Computed values

| Crystal | Symmetry | Method | Result | experiment |
|---|---|---|---|---|
| Na2NpBr6 | P42/mnm | r2SCAN+U | calculated minimum vertical gap between the valence and conduction bands 1.95 eV; calculated SOC-corrected band gap 1.88 eV | - |
| monoclinic GeO2 | P21/c | r2SCAN | volume per atom 9.2 A^3/atom | GeO2 (P42/mnm): volume = 9.21 Å³/atom (diffraction) |
| triclinic SmB₆O₈[B(OH)₃](OH)₅ | P-1 | r2SCAN+rVV10 | shear modulus of elasticity 24.1 GPa; Young's modulus 60.4 GPa; Poisson's ratio 0.26; D_calc 2.85 g cm⁻³; modulus of hydrostatic compression 33.5 GPa; elastic anisotropy index Aᵁ 3.9 | - |
| orthorhombic LaBiO₃ | Pnma | r2SCAN | first-order pressure coefficient of the electronic gap 5.3 meV/GPa; calculated band gap volume deformation potential -0.48 eV; calculated a_V (lowest direct gap) -0.83 eV; modulus of hydrostatic compression 91.6 GPa | - |
| orthorhombic Mn₂FeS₄ | Imma | r2SCAN | Mn 3d PDOS per atom integrated over occupied states 5.2; occupied Mn 3d band center relative to the Fermi level -3.48 eV; Fe 3d PDOS per atom integrated over occupied states 6.1; occupied Fe 3d band center relative to the Fermi level -4.40 eV; S 3p PDOS per atom integrated over occupied states 4.9; occupied S 3p band center relative to the Fermi level -3.59 eV | - |
| rhombohedral SrMg₂Au₂Sn₂ | R-3m | r2SCAN | ΔH_f -0.56 eV/atom | - |
| K4U3O8(AsO4)2 | P21/c | HSE06 | calculated E_g 4.00 eV | - |
| tetragonal ZrRu₄Sn₃ | I4/mmm | r2SCAN | real part of the relative permittivity at 633 nm 13; imaginary dielectric function ε_2(633 nm) 17 | - |